DFT results

* LaPtPO in P4/nmm, tetragonal: LDA (VWN) density of states within about 0.2 eV of the Fermi level 0.351 states/eV per atom
* Zr2MoAu in P4/mmm: HSE06 density of states within about 0.2 eV of the Fermi level 0.524 states/eV per atom, mean Fermi velocity 5.714 10⁵ m/s
* Na2PbSiSe4 in I-42m: HSE06 theoretical smallest direct gap 2.914 eV
* YbLa$_{2}$O$_{4}$I in P4/mmm, tetragonal, +1% biaxial strain in the (001) plane: PBEsol (remark: 4f levels left out) theoretical smallest direct gap 2.700 eV
* ordered ZnGe$_{0.5}$Si$_{0.5}$As$_{2}$ in I-42m, tetragonal: PBEsol volume 21.9 Å³/atom
* Ag3AsO4 in R3c: HSE06 (remark: doubtful) volume 14.8 Å³/atom; vs experiment: Ag3AsO4 (P-43n): volume 14.31 Å³/atom (diffraction)
* YHf$_{2}$Al$_{4}$ in I4/mmm, tetragonal, -0.8% biaxial strain in the (001) plane: HSE06 theoretical band gap 0.00 eV
* ordered Cd$_{0.2}$Hg$_{0.6}$Mg$_{0.2}$Se in Imm2, orthorhombic, at 3 GPa: HSE06 theoretical smallest direct gap 0.894 eV, median energy of the optical transitions 5.048 eV
* SnTe3 in P4/mmm: r2SCAN energy of formation -0.06 eV/atom
* InPbSb in P6$_{3}$mc, hexagonal, +1.5% biaxial strain in the (0001) plane: PBEsol volume 30.9 Å³/atom
* CsSrSb in P6$_{3}$/mmc, hexagonal: r2SCAN elastic constant C13 14.83 GPa, elastic constant C33 32.86 GPa, elastic constant C44 22.82 GPa, Poisson's ratio (Hill average) 0.214, longitudinal speed of sound in a polycrystal 3.152 km/s, transverse speed of sound in a polycrystal 1.900 km/s
* Nb5Ir4Pd in P4/mmm, +2% uniaxial strain along [001], other dimensions held: PBEsol density of states within about 0.2 eV of the Fermi level 0.850 states/eV per atom, energy relative to the unstrained cell 7.684 meV/atom, uniaxial stress, positive in tension 8.402 GPa
* SrLaRu$_{2}$Ge$_{2}$ in P4mm, tetragonal: HSE06 (remark: without LO-TO splitting) top optical phonon 262 cm-1
* Li2InGaSe4 in I-42m: HSE06 (remark: doubtful: it relaxed to a cell whose proportions differ from the given one's by over 8%) theoretical smallest direct gap 2.266 eV, hole mass (harmonic mean over directions) 0.658 m_e
* indium antimonate (InSbO$_{4}$) in Cmmm, orthorhombic, on the lattice of BiSbO4: r2SCAN bulk modulus 73 GPa
* Ni$_{2}$MnGa in I4/mmm, tetragonal, at 15 GPa: CHGNet 0.3.0 (machine-learned potential) volume 11.0 Å³/atom
* Ba$_{2}$PbTe$_{3}$ in P-3m1, trigonal: PBEsol theoretical smallest direct gap 1.624 eV
* BaMgPb in P4/nmm, tetragonal: r2SCAN bulk modulus 31 GPa
* tetragonal CHN in I4mm: r2SCAN+D3(BJ) (remark: without LO-TO splitting) top optical phonon 3204 cm-1
* BaLaRu$_{2}$O$_{6}$ in P4/mmm, tetragonal, on the lattice of BaLaFe2O6: MS-B86bl (remark: doubtful: the cells may be in different spin or electronic states, so their differences needn't come from the stated change) density of states within about 0.2 eV of the Fermi level 0.785 states/eV per atom
* C$_{2}$H$_{6}$N$_{10}$O$_{2}$ in P-1, triclinic, at 3 GPa: HSE06+D3 (remark: doubtful: two programs disagree under rVV10) mean electron mass 2.68 m_e
* Au$_{9}$Li in Pmmm, orthorhombic: PET-MAD-S 1.6 (machine-learned potential) bulk modulus 109 GPa
* CdPt4Zn3 in I4/mmm: SCAN density of states within about 0.2 eV of the Fermi level 0.218 states/eV per atom
* Nb2Co3Cu in R-3m: PET-OMat-S (machine-learned potential) bulk modulus 189 GPa
* cuprous aluminum tetrabromide (CuAlBr$_{4}$) in I-4, tetragonal: r2SCAN-L (remark: doubtful) hole mass (harmonic mean over directions) 3.718 m_e
* ordered Sn$_{0.5}$Ge$_{0.5}$Bi$_{2}$Se$_{4}$ in R3m, rhombohedral: r2SCAN energy of formation -0.30 eV/atom
* Cu$_{2}$Cd$_{3}$Sn in Cmmm, orthorhombic: HSE06 volume 19.1 Å³/atom
* zincblende magnesium telluride, at 4.5 GPa: GLLB-SC mean electron mass 0.37 m_e
* ZnSnS in P3m1, trigonal: LDA volume 19.3 Å³/atom
* Sc$_{3}$Hf$_{2}$TiIr$_{6}$ in Cmmm, orthorhombic: HSE06 energy of formation -1.12 eV/atom
* Bi$_{3}$AsS$_{2}$Te$_{4}$ in R3m, rhombohedral: HSE06+D3(BJ) theoretical band gap 0.61 eV
* MoRu2Al6 in Fmmm, -1% biaxial strain in the (001) plane: r2SCAN longest distance from Mo to its first shell of neighbours 3.191 Å, strain normal to the (001) plane 0.788 %